tetragonal Zn2GeS4 (I-4) / r2SCAN+rVV10 / formation energy: -0.72 eV/atom
zincblende CdS (F-43m) / HSE06+D3 / formation energy: -0.74 eV/atom [measured: formation enthalpy -147.6 kJ/mol (powder, 298 K, oxide melt drop solution calorimetry)]
tetragonal Ba3Hf2O7 (I4/mmm) / r2SCAN+rVV10 / formation energy: -3.59 eV/atom
monoclinic Ba5Sb2O2 (Cc) / r2SCAN+rVV10 / formation energy: -2.00 eV/atom
K4CdP2 (R-3m) / HSE06 / formation energy: -0.39 eV/atom
orthorhombic Sc5Sb4Se (Immm) / r²SCAN / formation energy: -1.26 eV/atom
tetragonal spinel Mn3O4 / r2SCANh / formation energy: -2.13 eV/atom [measured: formation enthalpy -1387.8 kJ/mol (298 K)]
tetragonal BiCo2O6 (P42/mnm) / HSE06 / formation energy: -0.80 eV/atom
α-HfW2O8 / HSE06 / formation energy: -2.53 eV/atom
orthorhombic K2CuAs (Cmcm) / HSE06 / formation energy: -0.42 eV/atom
monoclinic SrMo2O4(AsO4)2 (P21/c) / r2SCAN+rVV10 / formation energy: -2.01 eV/atom
rhombohedral SnGeTe2 (R3m) / r2SCAN+rVV10 / formation energy: -0.15 eV/atom
orthorhombic K2AgNbS4 (Fddd) / r²SCAN / formation energy: -1.19 eV/atom
triclinic Hf3ZrO8 (P1) / r²SCAN / formation energy: -3.79 eV/atom
Ag7Hf6F31 (R-3) / r2SCAN0 / formation energy: -3.31 eV/atom
monoclinic NaV(HAsO4)(AsO4) (Pc) / r2SCAN+U / formation energy: -1.68 eV/atom
tetragonal Sr2Zn7Al (P-4m2) / r²SCAN / formation energy: -0.26 eV/atom
rhombohedral LiVF3 (R3c) / r²SCAN / formation energy: -3.09 eV/atom
cubic MgZn7Se8 (F-43m) / HSE06 / formation energy: -0.94 eV/atom
jarosite-type NaV3(SO4)2(OH)6 / r2SCAN+U / formation energy: -1.80 eV/atom
monoclinic Tb5Ru2O12 (C2/m) / r²SCAN / formation energy: -3.02 eV/atom
MgAl2Si2O8 (P-1) / r2SCAN+rVV10 / formation energy: -3.16 eV/atom
orthorhombic SrNiN (Pnma) / r²SCAN / formation energy: -0.65 eV/atom
orthorhombic Sc4ON3 (Cmmm) / r²SCAN / formation energy: -2.51 eV/atom